First-principles data

DFT-PBEsol gives the neutral N interstitial in hexagonal WC (under -1.5% of biaxial strain in the (0001) plane, 36-atom cell) (remark: doubtful: the average over energy may be far from the value at the Fermi level itself, and can even change the other way) an electronic DOS in a window of about ±0.4 eV centered on the Fermi energy of 0.146 states/eV per atom.

DFT (LDA) gives the neutral H interstitial in Au3Cu3Sn2 (Amm2) (32-atom cell, from the pure elements) a defect formation energy of 0.5 eV.

optB86b-vdW gives the (001) surface of CdO (Fm-3m) (9.6 Å film) (remark: doubtful: it includes the strain energy of another functional's geometry) a surface energy of 0.9 J m⁻². In the lab, CdO (Fm-3m) shows a mean surface energy of 0.5 J/m² (rough surface enthalpy from heat of dissolution of powder, heat of solution calorimetry).

HSE06@PBE predicts that ZrMo2O8 (P-3m1) has a calculated minimum direct band gap of 5.021 eV.

DFT-PBE predicts that Cr (Im-3m) (remark: doubtful) has an atomic volume of 12 Å³/atom. Measurements on it find a volume of 11.99 Å³/atom (diffraction).

PET-OMat-S (machine-learned potential) gives the (11-20) surface of Sc2V (P-6m2) (4.7 Å film) a surface energy of 1.1 J m⁻².

DFT-PBE gives zinc-blende SiGe (F-43m) a calculated density of 3.817 g/cm3, an average distance from each atom to its closest neighbor of 2.423 Å, an average distance from Ge to its 4 nearest neighbors of 2.423 Å and an average distance from Si to its 4 nearest neighbors of 2.423 Å.

HSE06@PBE predicts that a (11-20)-oriented surface of SnGe2Se2Te (P3m1) (6.2 Å film) has a calculated minimum direct band gap of 1.309 eV.

DFT-PBEsol gives the neutral P vacancy (site 2 of 5) in In4AlP5 (Cm) (30-atom cell) (remark: doubtful: the moment doesn't fit the electron count, so bands are partly filled on this k-mesh) a total spin moment ms of the cell of 0.504 μ_B and a largest atomic spin magnetic moment of 0.052 μ_B.

DFT-PBE predicts that Hf2PbSi3N8 (Pm) has a calculated density of 6.588 g/cm3, an average distance from each atom to its closest neighbor of 1.843 Å, a cell length a of 8.130 Å, a b-axis lattice constant of 3.185 Å, a unit cell dimension c of 8.296 Å and a cell angle beta (conventional cell) of 116.8 degrees.

DFT-PBE gives a Hg dopant on a Ga site (12-fold site) in In2AlGa5 (Fmmm) (10% Hg) a cell length a of 6.193 Å, a b-axis lattice constant of 8.082 Å, a unit cell dimension c of 13.55 Å, a ⟨dNN⟩ (dopant site, 12-fold coordination) of 3.091 Å and a relative change in volume per atom of 2.149 %.

LDA+U predicts that EuCd2As2 (P-3m1) has an electronic DOS in a window of about ±0.4 eV centered on the Fermi energy of 0.034 states/eV per atom, a spin polarization near EF of 51.83 % and a largest atomic spin magnetic moment of 6.746 μ_B.